1. AlB₅P₆ [Amm2, #38]: PBE+D3 volume 17.3 Å³ per atom
2. GeSi2N4 [Pm], +1% biaxial strain in the (001) plane: PET-MAD-S 1.6 (machine-learned potential) volume 11.1 Å³ per atom
3. InGaSe₂ [P3m1, #156], +3% uniaxial strain along [11-20]: rev-vdW-DF2 volume 27.6 Å³ per atom
4. Nb₈CN₇ [C2/m, #12]: GGA-PBEsol volume 10.5 Å³ per atom
5. C15 Be₂Ta, at 9 GPa: RPBE volume 11.0 Å³ per atom
6. GaAlAs₂ [Pmc2₁, #26]: GGA-PBEsol volume 22.8 Å³ per atom
7. CsBiZr₂O₆ [P4/mmm, #123]: SevenNet-l3i5 (machine-learned potential) volume 15.0 Å³ per atom
8. Cr₃GeO₈ [Pmmm, #47]: PET-OMat-S (machine-learned potential) volume 9.9 Å³ per atom
9. CuPt-type InGaP₂, at 0.5 GPa: GGA-PBEsol volume 22.6 Å³ per atom
10. rutile HfO2 [P42/mnm]: GGA-PBEsol volume 12.3 Å³ per atom [measured: HfO2 (P21/c): volume = 11.53 Å³/atom (diffraction)]
11. WNb₂ReS₈ [Pmm2, #25]: GFN1-xTB (tight binding) (remark: doubtful: it relaxed to a cell whose proportions differ from the given one's by over 8%) volume 16.1 Å³ per atom
12. BaAlGa [P6̄m2, #187]: r²SCAN volume 30.0 Å³ per atom
13. Ca₄Bi₂O [I4/mmm, #139]: r²SCAN+D3(BJ) volume 26.0 Å³ per atom
14. PbMg₂SeTe₂ [Imm2, #44]: r²SCAN volume 35.4 Å³ per atom
15. In₂GaAs₂Sb [P3̄m1, #164], -0.8% biaxial strain in the (0001) plane: r²SCAN volume 23.1 Å³ per atom
16. Sr₂AlNbO₆ (strontium aluminum niobate) [P4/mmm, #123]: MACE-MPA-0 (machine-learned potential) volume 12.5 Å³ per atom
17. MgZn5O6 [P31m], -0.75% biaxial strain in the (0001) plane: GGA-PBE volume 12.3 Å³ per atom
18. Sr₂RuPbO₆ [I4/m, #87]: MACE-MPA-0 (machine-learned potential) volume 14.5 Å³ per atom
19. TiPd₂Zn [P4/mmm, #123]: PET-OMAD-S (machine-learned potential) volume 14.6 Å³ per atom
20. cubic perovskite barium zirconium oxide, -2% uniaxial strain along [111]: rigid-ion Morse (force field) volume 14.7 Å³ per atom [measured: unstrained BaZrO3 (Pm-3m): volume = 14.73 Å³/atom (diffraction)]
21. rock-salt InN [Fm-3m]: PW91 volume 13.0 Å³ per atom [measured: InN (P63mc): volume = 15.39 Å³/atom (diffraction)]
22. AlBAs₂ [Cm, #8]: PET-MAD-S 1.6 (machine-learned potential) volume 19.4 Å³ per atom
23. α-titanium(II) oxide, +2% biaxial strain in the (001) plane: SevenNet-l3i5 (machine-learned potential) volume 11.1 Å³ per atom [measured: unstrained TiO (C2/m): volume = 10.80 Å³/atom (diffraction)]
24. PdAg2Cu3Sn2 [Pm]: GGA-PBE volume 16.5 Å³ per atom